DFT results

- Ba₂MgS₂Br₂ in I4/mmm, no. 139, +1% biaxial strain in the (100) plane: PET-OMat-S (machine-learned potential) mean atomic volume 30.5 Å^3/atom
- K2TlVSe4 in I-42m, +1% uniaxial strain along [001]: r2SCAN mean atomic volume 30.8 Å^3/atom
- Li₂ClBr in P-4m2, no. 115: r2SCAN+rVV10 mean atomic volume 22.2 Å^3/atom
- MgAuZn2Se4 in I-42m, +1.2% biaxial strain in the (001) plane: HSE06 mean atomic volume 24.7 Å^3/atom
- InAl₃P₂As₂ in Cm, no. 8: MACE-MPA-0 (machine-learned potential) mean atomic volume 23.3 Å^3/atom
- Ti₂GeSi₃ in P4/mmm, no. 123: BEEF-vdW mean atomic volume 14.7 Å^3/atom
- ruthenium monoaluminide (RuAl) in P2/m, no. 10: HSE06 mean atomic volume 13.6 Å^3/atom [lab value: RuAl (Pm-3m): volume = 13.39 Å³/atom (diffraction)]
- Cs₂GeF₂Cl₄ in I4/mmm, no. 139, +1% biaxial strain in the (001) plane: SevenNet-l3i5 (machine-learned potential) mean atomic volume 30.3 Å^3/atom
- Ba₂SrIn in P4/mmm, no. 123: PBEsol mean atomic volume 46.3 Å^3/atom
- CaCdZn₂Te₄ in R3m, no. 160: MACE-MPA-0 (machine-learned potential) mean atomic volume 35.0 Å^3/atom
- TiMo₃ in P4/mmm, no. 123: PBEsol mean atomic volume 15.3 Å^3/atom
- Ag2CuGaF6 in C2/m: SevenNet-l3i5 (machine-learned potential) mean atomic volume 14.9 Å^3/atom
- TaRhIr₂ in P4/mmm, no. 123: LDA mean atomic volume 14.2 Å^3/atom
- Mg₂ScAg in F-43m, no. 216: PBEsol mean atomic volume 19.6 Å^3/atom
- TaSiP in P4/nmm: r2SCAN mean atomic volume 15.1 Å^3/atom
- In₃GaSb₂As₂ in P3m1, no. 156: vdW-DF mean atomic volume 33.8 Å^3/atom
- LiVOsSn in F-43m, no. 216: PBEsol mean atomic volume 14.5 Å^3/atom
- RuMoSi₄C₆ in P3m1, no. 156: HISS mean atomic volume 10.8 Å^3/atom
- TaGa in Cmcm, no. 63: BEEF-vdW mean atomic volume 16.6 Å^3/atom
- Mg₂YSi₂ in P4/mmm, no. 123: mBEEF mean atomic volume 19.9 Å^3/atom
- Ga₄BiAs₃ in P-43m, no. 215: SOGGA mean atomic volume 24.5 Å^3/atom
- Ag₂ZnGeSe₂Te₂ in C2, no. 5: r2SCAN mean atomic volume 27.6 Å^3/atom
- ZrSn₂S₂Se₄ in P3m1, no. 156, -2.4% uniaxial strain along [0001]: rVV10 mean atomic volume 25.2 Å^3/atom
- Mg₂Rh₃In in Cmmm, no. 65: HSE06 mean atomic volume 15.3 Å^3/atom
- Ag₂HfBr₄Cl₂ in C2/m, no. 12: r2SCAN+rVV10 mean atomic volume 27.4 Å^3/atom
- MgCdPd₃Si in R3m, no. 160, +0.8% uniaxial strain along [1-100]: PBEsol mean atomic volume 15.9 Å^3/atom
- In₂Al₃Sb₅ in R-3m, no. 166: MACE-MPA-0 (machine-learned potential) mean atomic volume 25.8 Å^3/atom
- Sr₅CaGe₂O₂ in I4/mmm, no. 139: MACE-MPA-0 (machine-learned potential) mean atomic volume 25.0 Å^3/atom
- Ag2GaBSe3S in P1: r2SCAN mean atomic volume 21.0 Å^3/atom
- CaS2 in I4/mcm: r2SCAN mean atomic volume 21.0 Å^3/atom
- Ga₂Al₂N₃As in Cmm2, no. 35: HSE06 mean atomic volume 13.4 Å^3/atom
- HfPdGe in P6₃mc, no. 186: MS2 mean atomic volume 17.0 Å^3/atom